DFT results

C6H8Br2N2Ni [P2/c] was studied in SOGGA (remark: doubtful), where its average high-frequency dielectric constant equals 3.429 and its n_avg (long-wavelength limit, mean over directions) equals 1.852.
Within TM, WCo5 [Cmmm] is found to have a mean atomic volume of 11 Å³ per atom.
Within MACE-MPA-0 (machine-learned potential), CrHgTe4 [P2/m] is found to have a formation energy from the elements of -0.1 eV per atom.
Within r2SCAN+rVV10, HfMoSe3Te [Pm] is found to have a DOS within ~0.4 eV of EF of 0.356 states/eV per atom, a spin polarization near the Fermi level of 68.34 % and a maximum site-projected spin moment of 1.849 μB.
Within hybrid DFT (HSE06), Ti2TaC [P63/mmc] (5 GPa) is found to have a computed E_gap of 0.0 eV.
Within hybrid DFT (HSE06), monoclinic barium bismuth oxide [C2/m] (uniaxially strained by +1.5% along [001]) is found to have a computed minimum vertical band gap of 2.096 eV, a strain energy of 1.840 meV per atom and a uniaxial stress (tension positive) of 2.420 GPa.
CdGaAsSe [R3m] was studied in PET-OMat-S (machine-learned potential), where its mean atomic volume equals 27 Å³ per atom.
BaYPdNiO5 [P4mm] (2.5 GPa) was studied in SOGGA, where its DOS within ~0.2 eV of EF equals 0.270 states/eV per atom.
Zr6FeSb2 [P-62m] was studied in hybrid DFT (HSE06) (remark: doubtful: the reference from which the result counts may be unsound), where its formation energy from the elements equals -0.5 eV per atom.
BaZrN2 [P4/nmm] (+3% uniaxial deformation along [001], cell otherwise fixed) was studied in DSH, where its computed minimum vertical band gap equals 2.458 eV. Measurements on unstrained BaZrN2 (P4/nmm) find a smallest direct gap of 1.99 eV (298 K, diffuse reflectance).
elemental selenium (Se) [C2/c] was studied in r2SCAN+D3(BJ), where its mean atomic volume equals 29 Å³ per atom. In the lab, Se (P21/c) shows a volume of 29.25 Å³/atom (150 K, diffraction).
Within AM05, K4CuAgSbBi [Cm] (+0.5% uniaxial strain along [001]) is found to have a computed minimum vertical band gap of 1.149 eV.
hafnium(IV) selenide (HfSe2) [R-3m] was studied in PET-OMat-S+D3(BJ) (machine-learned potential), where its formation energy from the elements equals -1.3 eV per atom.
UAuCu4 [F-43m] (uniaxially strained by +0.8% along [001]) was studied in DFT (PBEsol) (remark: not the ground state; doubtful: the run may have ended in a false, metastable or unconverged electronic or spin state), where its DOS within ~0.2 eV of EF equals 2.979 states/eV per atom, its strain energy equals 20.74 meV per atom and its uniaxial stress (tension positive) equals 1.043 GPa.
Al8P3Sb5 [P3m1] was studied in DFT (r2SCAN), where its mean atomic volume equals 26 Å³ per atom.
BaCaTi2O6 [Amm2] was studied in vdW-DF-C09 (remark: doubtful: it includes the strain energy of another functional's geometry), where its formation energy from the elements equals -3.5 eV per atom.
Within DFT (LDA), Ba5Bi2OSe [P4/mmm] is found to have a computed E_gap of 0.4 eV.
WNi2 [I4/mmm] was studied in hybrid DFT (HSE06) (remark: without LO-TO splitting), where its highest optical phonon frequency at Γ equals 271 cm⁻¹.
KNiGaF6 [P312] (parallel spins) was studied in DFT (LDA), where its maximum site-projected spin moment equals 1.624 μB.
Within HSE06+D3, In5Ga3Te4Se4 [P3m1] (biaxial ε∥ = -1%, (0001) plane) is found to have a computed minimum vertical band gap of 0.907 eV, a strain energy of 1.844 meV per atom and an average in-plane normal stress (+ tensile, − compressive) of -0.898 GPa.
Within MS2, Ta3Sb4 [I4/mmm] is found to have a DOS within ~0.2 eV of EF of 0.438 states/eV per atom.
MgLu3Rh3Cu2 [Amm2] (biaxial ε∥ = +0.8%, (001) plane) was studied in DFT (r2SCAN), where its mean atomic volume equals 18 Å³ per atom.
Tl2SiS3 [C2/m] was studied in PET-MAD-S 1.6 (machine-learned potential) (remark: without LO-TO splitting), where its highest optical phonon frequency at Γ equals 556 cm⁻¹.
stannous selenide (SnSe) [I4/mmm] (lattice fixed to that of PbSe) was studied in hybrid DFT (HSE06), where its computed E_gap equals 0.7 eV. Measurements on unstrained SnSe (Pnma) find a band gap of 0.9 eV (approximate).